HfIr3B4 (P63/m): calculated and measured properties

Volume. Calculations give 11.04 Å³/atom with GGA-PBE, 10.91 Å³/atom with r²SCAN and 10.75 Å³/atom with GGA-PBEsol. Experiment gives 10.75 Å³/atom (diffraction).

Lattice constant a. Calculations give 7.581 Å with r²SCAN. Experiment gives 7.548 Å (diffraction).

Lattice constant c. Calculations give 3.507 Å with r²SCAN. Experiment gives 3.487 Å (diffraction).